Simulation summary

HSE run on Cs2MgH4 (I4/mmm) finished: ΔHf = -0.26 eV per atom
SevenNet-0 (machine-learned potential) run on Pt6InSi (#123) (remark: without LO-TO splitting) finished: highest optical phonon frequency at Γ = 165 1/cm
EAM (force field) run on Ag4CuAl5 (#187) (remark: doubtful: it relaxed to a cell whose proportions differ from the given one's by over 8%) finished: cell volume per atom = 16.3 Å^3/atom
PET-OMAD-S (machine-learned potential) run on BaS2 (#140), biaxial ε∥ = +1%, (001) plane finished: cell volume per atom = 26.9 Å^3/atom; vs lab value: unstrained BaS2 (C2/c): volume = 29.04 Å³/atom (diffraction)
GGA-PBEsol run on GaAs (#36) finished: computed band gap = 0.43 eV; vs lab value: GaAs (phase not stated): band gap = 1.43 eV (near room temperature)
r²SCAN run on AgInCl3Br (P1) finished: ΔHf = -1.04 eV per atom
MACE-MPA-0 (machine-learned potential) run on PbTe (#194), (11-20)-plane biaxial strain: +2.4%, cell clamped out of plane finished: E_strained − E_unstrained = 10.70 meV/atom, mean in-plane stress σ∥ (positive = tensile) = 1.882 GPa
r²SCAN run on TiRh2In (Fm-3m), on the lattice of MgRh2In finished: lowest zone-centre optic mode frequency (negative when imaginary) = 142.2 1/cm
r²SCAN run on CrB-type YGe (#63), -3.6% strain along [100], no Poisson relaxation (remark: doubtful) finished: E_strained − E_unstrained = 15.80 meV/atom
GGA-PBEsol run on Sc4MgZn3Sn4 (#44) (remark: without LO-TO splitting) finished: highest optical phonon frequency at Γ = 319 1/cm
r²SCAN run on K2BaSrSb2 (#115) (remark: without LO-TO splitting) finished: highest optical phonon frequency at Γ = 139 1/cm
DFT-LDA run on Cd2PbHgSTe3 (#6) (remark: doubtful: the gap is so narrow that the bands may be crossed or inverted) finished: computed band gap = 0.09 eV